AlB2-type manganese diboride was studied in TM (remark: not the ground state), where its magnetization M equals 0.6 μB/atom. As measured, it has a saturation moment per atom of 0.0633 μB (AlB2 type).
GeSiO4 (space group #113) was studied in SCAN, where its atomic volume equals 9 A^3/atom.
PtCoNi2Al4 (space group #38) was studied in TM, where its D(E) averaged from about 0.2 eV below to about 0.2 eV above E_F equals 0.464 states/eV per atom, its spin polarization around the Fermi energy equals -17.65 % and its largest single-site spin moment (m_max) equals 0.837 μ_B.
Within GW (G₀W₀@HSE06), LiNCO (space group Pm) is found to have a theoretical smallest valence-to-conduction band gap at the same k-point of 7.883 eV and a median energy of optical transitions of 10.63 eV.
Within mBEEF, UIn3 (space group #221) is found to have a D(E) averaged from about 0.4 eV below to about 0.4 eV above E_F of 0.651 states/eV per atom and a largest single-site spin moment (m_max) of 2.595 μ_B. Experiment gives UIn3 (Pm-3m) an ordered moment of 1 μB (AuCu3 type, for U, neutron diffraction or Mössbauer).
Within DFT (LDA), Ti3Ir (space group Fm-3m) (remark: not the ground state) is found to have a magnetization M of 0.0 μB/atom.
Within sX-LDA, Si2CP4 (space group #41) (+3.6% shear deformation between [010] and [100]) is found to have a theoretical band gap E_g of 0.2 eV.
Bi2O3 (space group P31c) (-3.6% biaxial strain in the (0001) plane) was studied in DFT (LDA), where its theoretical band gap E_g equals 1.4 eV. In the lab, unstrained Bi2O3 (α, monoclinic, P21/c) shows a band gap of 2.85 eV.
C6H12N2PdS4 (space group #2) (-2% equibiaxial strain in (100)) was studied in HSE06+D3, where its longest Pd bond length in the first coordination shell equals 2.328 Å and its relative change in the (100) interplanar spacing equals 3.053 %.
Within OFR2, NbMoTe4 (space group Amm2) (-1.6% uniaxial strain along [100]) is found to have a D(E) averaged from about 0.2 eV below to about 0.2 eV above E_F of 0.620 states/eV per atom.
Ru3CuAl2 (space group #156) was studied in DFT-r2SCAN, where its K_0 equals 210 GPa.
Within rVV10, Nb2Ni (space group #69) is found to have a D(E) averaged from about 0.2 eV below to about 0.2 eV above E_F of 0.853 states/eV per atom and an average Fermi velocity of 4.105 10⁵ m/s.
rhombohedral sulphur (space group #148) (at p = 0.5 GPa) was studied in rev-vdW-DF2, where its atomic volume equals 22 A^3/atom. Experimentally, S (R-3) at ambient pressure has a volume of 24.10 Å³/atom (diffraction).
Within DFT (LDA), CH8AsN3O4 (space group #14) is found to have a theoretical smallest valence-to-conduction band gap at the same k-point of 3.874 eV.
Lu2C2N4O (space group #15) was studied in DFT-r2SCAN, where its atomic volume equals 11 A^3/atom.
AuCu5Sn6 (space group #164) was studied in DFT (LDA), where its D(E) averaged from about 0.4 eV below to about 0.4 eV above E_F equals 0.315 states/eV per atom.
YNbNi2Sn2 (space group #160) was studied in GW (G₀W₀@PBE), where its theoretical smallest valence-to-conduction band gap at the same k-point equals 1.167 eV.
Within DFT-PBEsol, UFeS3 (space group #63) (ε = +2.4% along [001], all other strain components zero) is found to have a mean NN distance of 2.387 Å, a minimum first-shell distance around Fe of 2.297 Å and a longest Fe bond length in the first coordination shell of 2.299 Å.
C13H12N2O2 (space group #2) (at p = 3 GPa) was studied in rVV10, where its min. optical phonon freq. at Γ (imag. as negative) equals 68.12 cm⁻¹.
Within DFT-r2SCAN, Ca3TaTi2O9 (space group #164) is found to have a D(E) averaged from about 0.4 eV below to about 0.4 eV above E_F of 0.198 states/eV per atom.
Within PBE0, c-boron nitride (+1% equibiaxial strain in (111)) is found to have a theoretical band gap E_g of 6.5 eV. Measurements on unstrained BN (zincblende, F-43m) find a band gap of 6.4 eV (300 K).
Within DFT-PBEsol, Mn4Ga (space group #87) is found to have a theoretical band gap E_g of 0.0 eV.
YScGaN3 (space group #44) (at p = 10 GPa) was studied in DFT (LDA), where its theoretical smallest valence-to-conduction band gap at the same k-point equals 1.411 eV.
NbRh2Al5 (space group #8) was studied in PET-OMAD-S (machine-learned potential), where its formation energy per atom equals -0.5 eV/atom.
K3NaAu2As2 (space group Pm) (at 2 GPa) was studied in DFT-r2SCAN, where its theoretical smallest valence-to-conduction band gap at the same k-point equals 1.168 eV.
UPb3 (space group P4/mmm) was studied in DFT-PBEsol, where its atomic volume equals 27 A^3/atom. Measurements on UPb3 (Pm-3m) find a volume of 27.49 Å³/atom (diffraction).
Within DFT (LDA), RbLi2BiCl6 (space group #148) is found to have a theoretical smallest valence-to-conduction band gap at the same k-point of 3.707 eV.
BaCaCu4O6 (space group #11) was studied in SevenNet-l3i5 (machine-learned potential), where its atomic volume equals 15 A^3/atom.
CeRuBiO (space group #129) was studied in DFT-PBEsol, where its isotropic aggregate V_S equals 1.876 km/s and its Debye characteristic temperature from elastic data equals 234.8 K.
Within sX-LDA, Ba2ZnO3 (space group #164) is found to have a CBM effective mass of 0.63 m0.
CsGeSbI6 (space group #149) was studied in DFT-PBEsol, where its atomic volume equals 48 A^3/atom.
PdCu2Si (space group I-4m2) was studied in WC, where its D(E) averaged from about 0.2 eV below to about 0.2 eV above E_F equals 0.391 states/eV per atom.